With PW91, we obtain for Sc2Ge2Te5 (P-3m1) (-1.5% uniaxial strain along [1-100]) a computed E_g^dir of 0.753 eV. Calculations on hexagonal ZnTe (P6₃mc) with LDA yield a computed E_g^dir of 1.323 eV. In experiments on ZnTe (P63mc), the band gap is 2.3 eV (nanostructure, micro-photoluminescence of single nanowires at room temperature).